DFT-r2SCAN run on Cr3MoNbC2 (No. 8), under uniaxial strain of +2% in the [001] direction finished: V/N = 11 Å³ per atom
DFT-r2SCAN run on InAgCu7 (No. 44) finished: D_calc = 9.310 g cm⁻³, mean NN distance = 2.550 Å, a = 3.636 Å, cell parameter along the b axis = 8.091 Å, unit-cell edge length c = 8.093 Å, average distance from the Ag site to its 12 nearest neighbors = 2.686 Å
r2SCAN+rVV10 run on Ti2SiSbTe2 (P-4m2) finished: E_f = -0.5 eV atom⁻¹
HSE06+D3 run on C10H4F2O2Te (No. 62) finished: theoretical minimum vertical band gap = 3.730 eV, reciprocal of the direction-averaged inverse hole effective mass = 4.184 m_e
SevenNet-l3i5 (machine-learned potential) run on Au2U (No. 65), +1% isotropic strain within the (001) plane finished: V/N = 21 Å³ per atom; vs experiment: unstrained Au2U (P-3m1): volume 20.30 Å³/atom (diffraction)
GFN1-xTB (tight binding) run on HfTiV2N4 (Pmm2), +1.6% uniaxial strain along [001], other dimensions held finished: strain energy per atom = 2.630 meV atom⁻¹, uniaxial stress (tension positive) = 4.512 GPa
TPSSh run on AlCd2NS2 (No. 36) finished: theoretical minimum vertical band gap = 2.371 eV
DFT (LDA) run on GaIn3As3Sb (No. 8) finished: V/N = 27 Å³ per atom
SevenNet-0 (machine-learned potential) run on Tl2CaSe2O8 (No. 166) (remark: doubtful: the cell is unstable against strain in DFT) finished: G_VRH = 2.93 GPa, Young's modulus (Voigt–Reuss–Hill average) = 8.21 GPa, elastic stiffness coefficient c11 = 37.14 GPa, elastic stiffness coefficient c12 = 29.88 GPa, elastic stiffness coefficient c13 = 4.37 GPa, elastic stiffness coefficient c33 = 10.05 GPa
DFT-r2SCAN run on NbAg2 (P6/mmm) finished: E_f = 0.2 eV atom⁻¹
RPA@r2SCAN run on PdO2F (No. 20) (remark: doubtful: it includes the strain energy of another functional's geometry) finished: E_f = -0.4 eV atom⁻¹
DFT (LDA) run on AgF2 (Cmce) finished: V/N = 13 Å³ per atom; vs experiment: AgF2 (Pbca): volume 13.59 Å³/atom (diffraction)